Computed values

Task: estimate the GGA-PBEsol result for a Mn2GeSe4(101) slab (space group I-42m, #121) (thickness t = 10.1 Å) (remark: not the ground state).
Answer: γ_surf 0.38 J/m2

Q: What does DD-RSH-CAM give for As substituting for Se (5-fold site) in BaSe3 (space group Cmcm) (1 in 24)?
A: The calculated max. energy gap near E_F is 1.342 eV, the calculated gap between the highest occupied and lowest unoccupied levels is 1.342 eV, the total spin magnetic moment of the cell is 1 Bohr magnetons and the maximum local spin moment is 0.323 Bohr magnetons.
Experimentally, undoped BaSe3 (P-421m) has a band gap of 1.6 eV (powder, optical absorption edge).

Task: estimate the HSE06 hybrid DFT result for a MgSO4(110) slab (space group I4_1/amd, #141) (thickness t = 7.0 Å).
Answer: γ_surf 0.39 J/m2

Task: estimate the r2SCAN meta-GGA result for a NiAuSnBi(11-20) slab (space group P3m1, #156) (thickness t = 8.4 Å).
Answer: electronic DOS in a window of about ±0.2 eV centered on the Fermi energy 0.621 states/eV per atom

Task: estimate the HSE06 hybrid DFT result for Sr2Pd2Ga (space group Immm, #71).
Answer: electronic DOS in a window of about ±0.2 eV centered on the Fermi energy 0.385 states/eV per atom

Q: What does DFT-LDA give for Ca5PdAu4 (space group P4/mmm) (remark: doubtful: it includes the strain energy of another functional's geometry)?
A: The formation energy from the elements is -0.76 eV/atom.

Q: What does r2SCAN+SOC give for ordered ZrSe0.5Te1.5 (space group P-3m1, #164)?
A: The electronic DOS in a window of about ±0.4 eV centered on the Fermi energy is 0.227 states/eV per atom.

Task: estimate the r2SCAN meta-GGA result for a neutral As interstitial in ZnAs2 (space group I4122) (24-atom cell).
Answer: greatest distance moved by any host atom 0.849 Å